Simulation summary

* β-MnO2 (P42/mnm): r2SCAN+U, quasi-harmonic to first order r2SCAN+U mean linear CTE at 300 K 4.7 10⁻⁶/K, mean linear thermal expansion coefficient from 300 to 1000 K calculated with r2SCAN+U 6.5 10⁻⁶/K, thermodynamic Grüneisen parameter at 300 K from r2SCAN with a Hubbard U correction 1.10, (∂p/∂T)_V (300 K, r2SCAN+U) 3.39 MPa/K; vs experimental value: linear thermal expansion coefficient = 8.53 10⁻⁶/K (powder, 298 to 673 K, high-temperature in situ X-ray diffraction in air)
* monoclinic Ni2Mn3O8 (C2/m): r2SCAN+U, quasi-harmonic to first order r2SCAN+U mean linear CTE at 300 K 6.4 10⁻⁶/K, mean linear thermal expansion coefficient from 300 to 1000 K calculated with r2SCAN+U 8.2 10⁻⁶/K, thermodynamic Grüneisen parameter at 300 K from r2SCAN with a Hubbard U correction 0.936, (∂p/∂T)_V (300 K, r2SCAN+U) 2.76 MPa/K